DFT results

formula	symmetry	system	expt.	method	result
WSeS	P-6m2, hexagonal	-	-	PBE+D3(BJ)	lattice parameter a 3.214 Å; cell parameter along the c axis 24.93 Å
coesite (SiO2)	C2/c, monoclinic	nitrogen dopant on an oxygen site (N_O) (site 3 of 5), 1/16 substitution	-	DFT-r2SCAN	lattice parameter a 7.241 Å; b lattice parameter 12.52 Å; cell parameter along the c axis 7.174 Å; mean dopant-site bond length (CN = 2) 1.683 Å; relative change in mean atomic volume 1.906 %
ordered Sn0.5Ge0.5	P6_3mc, hexagonal	-	-	DFT (LDA)	lattice parameter a 4.270 Å; cell parameter along the c axis 7.030 Å; mass per unit volume 5.726 g/cm3; average nearest-neighbor distance 2.618 Å; shortest distance between non-H atoms 2.618 Å
BiSbSeTe2	R3m	Zn substituting for Sb, 1 in 7	-	PBE+D3(BJ)	lattice parameter a 4.211 Å; cell parameter along the c axis 29.31 Å; mean dopant-site bond length (CN = 6) 2.837 Å; relative change in mean atomic volume -1.751 %
CsI3	Pnma, orthorhombic	-	a = 11.09, b = 6.86, c = 9.98 Å (diffraction, on the paper's own axes)	DFT-PBE	lattice parameter a 11.27 Å; b lattice parameter 7.250 Å; cell parameter along the c axis 10.50 Å
Ba2KAsBr2	Amm2, orthorhombic	-	-	DFT-PBE	lattice parameter a 12.60 Å; b lattice parameter 4.644 Å; cell parameter along the c axis 8.046 Å
MgCuO2	P21/m	-	-	DFT-r2SCAN	lattice parameter a 7.442 Å; b lattice parameter 2.862 Å; cell parameter along the c axis 7.459 Å; lattice angle β of the conventional cell 97.89 degrees
Ni3Pb2S2	R-3m	Sn substituting for Pb (site 2 of 2), under -1.5% of biaxial strain in the (0001) plane, 1 in 8	-	DFT-PBEsol	lattice parameter a 5.467 Å; cell parameter along the c axis 13.57 Å; mean dopant-site bond length (CN = 6) 2.653 Å; relative change in mean atomic volume -0.981 %
Al4TeSeS2	P3m1, trigonal	mercury dopant on an aluminum site (Hg_Al) (site 1 of 4), 1/16 substitution	-	PBE+D3(BJ)	lattice parameter a 3.737 Å; cell parameter along the c axis 15.98 Å; mean dopant-site bond length (CN = 4) 2.647 Å; relative change in mean atomic volume -0.659 %
2H-VS2	P6_3/mmc, hexagonal	-	-	PBE+D3(BJ)	lattice parameter a 3.144 Å; cell parameter along the c axis 11.56 Å; mass per unit volume 3.862 g/cm3; average nearest-neighbor distance 2.345 Å; average spacing between adjacent layers 5.780 Å
HfTi3O8	Immm	-	-	DFT-r2SCAN	lattice parameter a 6.050 Å; b lattice parameter 6.561 Å; cell parameter along the c axis 6.613 Å
W3Ta2CN4	P-6m2, hexagonal	oxygen dopant on a nitrogen site (O_N) (next to 6 W), 8.33% O-doped	-	DFT-r2SCAN	lattice parameter a 2.918 Å; cell parameter along the c axis 14.62 Å; mean dopant-site bond length (CN = 6) 2.360 Å; relative change in mean atomic volume 1.526 %
M-TaYO4	C2/c, monoclinic	titanium dopant on an yttrium site (Ti_Y), 12.5% Ti-doped	-	DFT-PBE	lattice parameter a 6.975 Å; b lattice parameter 11.02 Å; cell parameter along the c axis 5.066 Å; mean dopant-site bond length (CN = 8) 2.279 Å; relative change in mean atomic volume -1.724 %
Pd4SrBaAs4	C2/m, monoclinic	-	-	DFT-PBE	lattice parameter a 11.34 Å; b lattice parameter 4.492 Å; cell parameter along the c axis 9.012 Å
ScSbSeTe2	R3m, rhombohedral	phosphorus dopant on a tellurium site (P_Te) (next to 3 Sc), 1/14 substitution	-	PBE+D3(BJ)	lattice parameter a 4.034 Å; cell parameter along the c axis 28.91 Å; mean dopant-site bond length (CN = 3) 2.536 Å; relative change in mean atomic volume -2.065 %
Al2NP	P3m1, trigonal	-	-	DFT-PBE	lattice parameter a 3.489 Å; cell parameter along the c axis 5.793 Å
MgAu2	I4/mmm, tetragonal	-	-	DFT-r2SCAN	lattice parameter a 3.436 Å
MgNaBO3	C2/c, monoclinic	germanium dopant on a boron site (Ge_B), 1/6 substitution	-	DFT-PBE	lattice parameter a 5.168 Å; b lattice parameter 8.973 Å; cell parameter along the c axis 5.644 Å; mean dopant-site bond length (CN = 3) 1.770 Å; relative change in mean atomic volume 5.312 %
Ti4WC5	R-3m, rhombohedral	sulfur dopant on a carbon site (S_C) (site 2 of 3), 5% S-doped	-	DFT-PBEsol	lattice parameter a 3.061 Å; cell parameter along the c axis 37.60 Å; mean dopant-site bond length (CN = 6) 2.296 Å; relative change in mean atomic volume 2.099 %
AgAlSSe	R3m	under +3% of biaxial strain in the (0001) plane (on the ordered crystal's own axes)	-	DFT-PBE	lattice parameter a 4.208 Å; cell parameter along the c axis 19.58 Å
ordered WSe0.5Te1.5	C2/m, monoclinic	-	-	rev-vdW-DF2	lattice parameter a 28.52 Å; b lattice parameter 3.476 Å; cell parameter along the c axis 6.016 Å; mass per unit volume 9.423 g/cm3; average nearest-neighbor distance 2.644 Å; lattice angle β of the conventional cell 101.4 degrees
Al2In3As4Sb	Cm, monoclinic	-	-	DFT-PBE	lattice parameter a 7.451 Å; b lattice parameter 4.304 Å; cell parameter along the c axis 17.87 Å
shandite Sn2Ni3S2	-	arsenic dopant on a tin site (As_Sn) (8-fold site), 12.5% As-doped	-	DFT-PBEsol	lattice parameter a 5.399 Å; cell parameter along the c axis 12.95 Å; mean dopant-site bond length (CN = 8) 2.663 Å; relative change in mean atomic volume -1.441 %
Li5GaN2Te	P4/mmm	Cl substituting for Te, 1 in 4	-	DFT-PBEsol	lattice parameter a 4.305 Å; cell parameter along the c axis 7.389 Å; mean dopant-site bond length (CN = 12) 2.862 Å; relative change in mean atomic volume -1.439 %